First-principles data

O3SZr2 (Pmm2) by HSE06@PBE → calculated band gap 3.31 eV
wurtzite CdTe by Stillinger-Weber (force field) → volume 34.0 Å³ per atom [experimental value: CdTe (F-43m): volume 34.01 Å³/atom (diffraction)]
ordered Ga0.25Al0.75N (Pm), (010) biaxial strain, ε = -1% by DFT (PBEsol) → volume 10.6 Å³ per atom
CN3Ti4 (C2/m), (001) biaxial strain, ε = +2.25% by GFN1-xTB (tight binding) → volume 9.6 Å³ per atom
AlNiZr (P-62m) by PET-MAD-S 1.6 (machine-learned potential) → volume 15.9 Å³ per atom
trigonal GeSb4Te7, (0001) biaxial strain, ε = -0.8% by rVV10 → lowest optical phonon at the zone centre (negative if imaginary) 12.26 cm⁻¹
Au2CaO4 (I41/a) by DFT (PBEsol) → volume 13.0 Å³ per atom [experimental value: volume 12.86 Å³/atom (diffraction)]
MgSnO2I2 (Pmm2) by PBE+D3(BJ) → density of states within about 0.2 eV of the Fermi level 0.186 states/eV per atom
HfTe2 (P-3m1) by rev-vdW-DF2 → volume 30.7 Å³ per atom
WTi3O8 (C2/m), -1% biaxial strain in the (001) plane by DFT (PBEsol) (remark: doubtful) → volume 10.5 Å³ per atom
SbScSeTe2 (P21/m) by PBE+D3(BJ) → volume 28.8 Å³ per atom
MnO4Se (Cmcm), in the ferromagnetic phase by MS2 → net magnetic moment 0.83 μB per atom
zinc-blende CdSe, -0.5% uniaxial strain parallel to [110] by DFT-LDA → calculated band gap 0.35 eV [experimental value: unstrained CdSe (zincblende, F-43m): band gap 1.7 eV (300 K)]
defect chalcopyrite CdGa2Se4, ε_biax = +2% in the (110) plane, all other strains zero by HSE06@PBE → calculated smallest direct gap 2.111 eV [experimental value: unstrained CdGa2Se4 (I-4): smallest direct gap 2.41 eV (optical absorption)]
FeNi6Pt (Pmm2) by EAM (force field) (remark: without LO-TO splitting) → highest zone-center phonon frequency 307 cm⁻¹
C5PbSi4 (R3m), +1% uniaxial strain parallel to [0001] by DFT (PBE) → energy relative to the unstrained cell 1.508 meV/atom, uniaxial stress, positive in tension 4.112 GPa
Cd2MgSeTe2 (P3m1), -2.4% uniaxial strain parallel to [1-100] by DFT (PBEsol) → lowest optical phonon at the zone centre (negative if imaginary) 25.43 cm⁻¹
TiTaSe4 (P-3m1) by r2SCAN+rVV10 → formation energy -1.10 eV per atom
CMo (F-43m) by DFT (PBE) (remark: without LO-TO splitting) → highest zone-center phonon frequency 555 cm⁻¹
Ni4GeSi3 (Pm) by PET-OMat-S (machine-learned potential) → lowest optical phonon at the zone centre (negative if imaginary) 137.7 cm⁻¹
ordered AlP0.25As0.5Sb0.25 (Amm2) by PET-OMat-S (machine-learned potential) → lowest optical phonon at the zone centre (negative if imaginary) 49.05 cm⁻¹
SnPb2Si3Ge6 (P31m), -2.4% biaxial strain in the (0001) plane, other dimensions held by PET-OMat-S (machine-learned potential) → energy relative to the unstrained cell 11.50 meV/atom, mean in-plane stress, positive in tension -3.015 GPa
CaF2 (Fm-3m), (111) biaxial strain, ε = +0.5% by r2SCAN meta-GGA → volume 13.5 Å³ per atom [experimental value: unstrained CaF2 (Fm-3m): volume 13.59 Å³/atom (298 K, diffraction)]
GeHf2O6 (C2) by HSE06@PBE → calculated smallest direct gap 6.119 eV